Calculated properties

Q: What does WC give for Al5Cu3 (P-6m2)?
A: The electronic density of states near the Fermi level (within about 0.2 eV) is 0.269 states/eV per atom.

Task: estimate the BLYP result for CuAlSn2O6 (R3).
Answer: formation energy per atom -1.7 eV atom⁻¹

Task: estimate the r2SCAN+D3(BJ) result for HfTe (P4/nmm).
Answer: volume per atom 25 Å^3/atom

Task: estimate the DFT-r2SCAN result for Al2GaPd2 (P-3m1).
Answer: length of lattice vector a 4.214 Å, lattice constant c 5.194 Å, crystal density 6.997 g/cm3 and ⟨dNN⟩ 2.528 Å

Task: estimate the AM05 result for Cl2Cs (I4/mmm).
Answer: calculated band gap Eg 2.7 eV

Task: estimate the vdW-DF3-opt1 result for BiNb6Sn (Pm-3).
Answer: formation energy per atom -0.1 eV atom⁻¹

Q: What does HISS give for BCuO2 (I-42d)?
A: The calculated band gap Eg is 4.0 eV.

Task: estimate the RPA@r2SCAN result for AgBCuGaO4 (I-4) (remark: doubtful: the cell and its end members may not have kept one structure).
Answer: mixing enthalpy with respect to I-4 Ag2GaBO4 and I-4 Cu2GaBO4 12.12 meV atom⁻¹

Q: What does B3LYP give for rhombohedral perovskite lanthanum aluminate (+0.8% biaxial strain parallel to (10-10))?
A: The calculated Eg^dir is 5.748 eV.
In the lab, unstrained LaAlO3 (R-3c) shows a band gap of 5.6 eV (single crystal, optical measurement).

Task: estimate the DFT-r2SCAN result for CaCu2Pb2Sc (P-3m1) (+1.5% biaxial strain parallel to (0001)).
Answer: lowest zone-center optical phonon frequency (negative if imaginary) 60.04 1/cm

Task: estimate the DFT-HSE06 result for ordered K0.5Na0.5CdBi (P4mm).
Answer: calculated band gap Eg 0.0 eV

Task: estimate the rVV10 result for As2Ge2S2Te3 (R3m) (remark: without LO-TO splitting).
Answer: ω_max(Γ) 241 1/cm